First-principles data

[PET-OMat-S+D3(BJ) (machine-learned potential)] hafnium(IV) oxide (HfO2) (P4_2/nmc): volume = 11.0 Å³/atom; vs lab value: HfO2 (P21/c): volume 11.53 Å³/atom (diffraction)
[HISS] Ni2Pd2CoMn (P2/m), -1.5% uniaxial strain along [010] (remark: doubtful: the cell isn't fully relaxed): volume = 13.8 Å³/atom
[PBEsol] Pb2OF2 (P4_2/nmc): volume = 19.0 Å³/atom; vs lab value: volume 19.02 Å³/atom (diffraction)
[SevenNet-l3i5 (machine-learned potential)] lead metastannate (PbSnO3) (R-3), +1.5% uniaxial strain along [1-100]: volume = 17.2 Å³/atom; vs lab value: unstrained PbSnO3 (Fd-3m): volume 15.39 Å³/atom (diffraction)
[r²SCAN] Ir2CoLa6Ba3 (P-31m): volume = 39.3 Å³/atom
[PET-OMat-S+D3(BJ) (machine-learned potential)] AlCuMgTe3 (Cm): volume = 28.8 Å³/atom
[rVV10] In4SeS (P-3m1): volume = 27.7 Å³/atom
[PET-OMat-S (machine-learned potential)] Ni8IrCoNb2 (P-4m2), -1.6% uniaxial strain along [100]: volume = 12.1 Å³/atom
[r²SCAN+D3(BJ)] ZrBi2Cu2O4Se2 (I4/mmm): volume = 15.2 Å³/atom
[r²SCAN+D3(BJ)-ATM] tetraiodomethane (CI4) (C2/c), at 8 GPa: volume = 27.1 Å³/atom
[r²SCAN] Hf2Ta3Bi4 (Cm): volume = 23.5 Å³/atom
[HSE06+D3(BJ)] TaSe5 (Cmcm), +0.5% biaxial strain in the (100) plane: volume = 23.2 Å³/atom
[r²SCAN] magnesium orthovanadate (Mg3V2O8) (Cmce): volume = 11.0 Å³/atom
[PET-OMat-S (machine-learned potential)] Zn8S5Se2Te (P3m1): volume = 22.1 Å³/atom
[PBEsol] SbAsTe3 (P21/m): volume = 30.8 Å³/atom
[PBEsol] dizirconium carbide (Zr2C) (Pnma): volume = 16.7 Å³/atom
[HSE06] Fe3NiO6 (Cmmm), -4.5% uniaxial strain along [001]: volume = 10.1 Å³/atom
[PBEsol] Zn3Au5 (P4/mmm), +1.5% biaxial strain in the (001) plane: volume = 15.9 Å³/atom
[MACE-MPA-0+D3(BJ) (machine-learned potential)] In7P5As2 (I-4m2): volume = 26.7 Å³/atom
[PBEsol] HfRh5 (Cmmm), -1% biaxial strain in the (001) plane: volume = 14.3 Å³/atom
[r²SCAN] Pb4GeTe5 (R-3m): volume = 33.2 Å³/atom
[r²SCAN] Hg2Cd6S7Se (P3m1), +2% biaxial strain in the (11-20) plane: volume = 26.5 Å³/atom
[PBEsol] Al4Ni2CoZr (P4/mmm): volume = 13.5 Å³/atom
[HSE06] Hg3MgSe3Te (Amm2): volume = 30.1 Å³/atom
[GFN1-xTB (tight binding)] SiBi4Te7 (P-3m1), at 8 GPa: volume = 25.7 Å³/atom
[HSE06] Sn4CuPt3Ba2 (P-4m2), +3% uniaxial strain along [001]: volume = 24.3 Å³/atom
[LDA] SnRb2H5F (I4mm): volume = 15.5 Å³/atom
[PET-OMat-S (machine-learned potential)] Heusler GaCo2Fe, +1.6% biaxial strain in the (001) plane: volume = 11.8 Å³/atom; vs lab value: unstrained GaCo2Fe (Fm-3m): volume 11.80 Å³/atom (diffraction)
[GAM] PdCaSi2Ge (I4mm) (remark: doubtful: it relaxed to a cell whose proportions differ from the given one's by over 8%): volume = 17.8 Å³/atom
[r²SCAN+rVV10] Ga3N2Sb (R32): volume = 22.7 Å³/atom
[MACE-MPA-0 (machine-learned potential)] In2CuNi2 (P3m1): volume = 16.5 Å³/atom
[rev-vdW-DF2] HgGeS (P3m1): volume = 25.6 Å³/atom